{"formula": "Zn4SSe3", "sg": "R3m, rhombohedral", "xc": "MACE-MPA-0+D3(BJ) (machine-learned potential)", "remark": "without LO-TO splitting", "highest-frequency Γ mode without LO–TO splitting [cm-1]": 317}
{"formula": "LaCrGe3", "sg": "P6_3/mmc, hexagonal", "case": "+3% uniaxial strain along [11-20]", "xc": "GGA-PBEsol", "average DOS within approximately ±0.2 eV of the Fermi level [states/eV per atom]": 0.393, "spin polarization near EF [%]": -35.26, "largest local magnetic moment (spin contribution) [μ_B]": 1.506, "observed": "unstrained LaCrGe3 (hexagonal perovskite, P63/mmc): ordered moment 1.4 μB (for Cr, 5 K, neutron powder diffraction)"}